With GGA-PBEsol, we obtain for the (001) BaLaPd$_{4}$GeSi$_{3}$ surface (space group P2$_{1}$/m) a surface formation energy of 0.87 J m⁻². Calculations on Zr3Ta2Ga3C (space group P63/mcm) with phonons alone in r²SCAN, at 300 K yield an electron mean free path λ at 300 K (r2SCAN) of 3.0 nm. With r²SCAN, we obtain for Y$_{2}$RhGe$_{6}$ (space group Cmce) a ρ$_{calc}$ of 6.71 g/cc, a decomposition energy (negative if stable) of -19 meV/atom, a cohesive energy per atom of 4.75 eV/atom and an electronic DOS g(E$_{F}$) of 0.29 per eV per atom. Experimentally, MoTe2 (P63/mmc) has a smallest direct gap of 1.06 eV (roughly, as the A exciton's energy, at an unstated temperature, by spectroscopic ellipsometry, on exfoliated multilayer flakes). Experimentally, MoTe2 (phase not stated) has a band gap of 1.0 eV (bulk). Calculations on 3R-MoTe$_{2}$ with HSE yield a theoretical smallest valence-to-conduction band separation at the same k-point of 1.52 eV and a theoretical band gap with SOC of 1.12 eV. Calculations on the (101) SiTe$_{2}$ surface (space group I4$_{1}$/a) with r²SCAN+rVV10 (remark: perhaps lowered by a distortion) yield a surface formation energy of 0.20 J m⁻². Calculations on Be2SnSiAs4 (space group C2) with r²SCAN+rVV10 yield a ρ$_{calc}$ of 4.74 g/cc, a decomposition energy (negative if stable) of 8 meV/atom and a cohesive energy per atom of 3.81 eV/atom. With r²SCAN, we obtain for Ag2SiO3 (space group P212121) a theoretical energy gap of 1.03 eV. Calculations on CaScIr (space group P4/nmm) with r²SCAN yield a magnetic moment per atom of 0.00 Bohr magnetons per atom. With r²SCAN, we obtain for the (11-20) surface of Cu6Hg3As4S12 (space group R3) a surface formation energy of 0.36 J m⁻². With the study of adsorption in HSE06+D4 (starting from r²SCAN's structures), we obtain for the (10$\bar{1}$2) MnAs$_{2}$O$_{6}$ surface (space group P$\bar{3}$1m) (slab: large) a HSE06-D4 adsorption energy of CO of -0.59 eV. With r²SCAN, we obtain for a neutral Lu monovacancy (VLu) in LuHO (space group F$\bar{4}$3m) a change in net magnetic moment per vacancy of 0.00 Bohr magnetons. With r²SCAN+rVV10, we obtain for KIr$_{2}$Sb$_{2}$ (space group P4/nmm) a ΔE$_{f}$ of -0.20 eV/atom. With HSE, we obtain for BaLa$_{2}$ZnSe$_{5}$ (space group Pnma) a theoretical energy gap of 2.30 eV. Calculations on SrHf$_{15}$O$_{31}$ (space group P1) with HSE yield a theoretical energy gap of 4.80 eV. With r²SCAN+rVV10, we obtain for CaSe$_{2}$ (space group Pa$\bar{3}$) a bulk modulus B of 43 GPa. Calculations on the (011) LiHf$_{2}$ZrRu$_{2}$Ir$_{3}$Al$_{2}$Si surface (space group Imm2) with r²SCAN (remark: may be polar) yield a surface formation energy of 2.21 J m⁻².